Computed values

Q: What does SevenNet-0 (machine-learned potential) give for Al2Se3 in R3 (+2.25% biaxial strain in the (0001) plane)?
A: The volume is 26.3 Å³/atom.
When unstrained Al2Se3 (Cc) is measured, the volume is 24.63 Å³/atom (diffraction).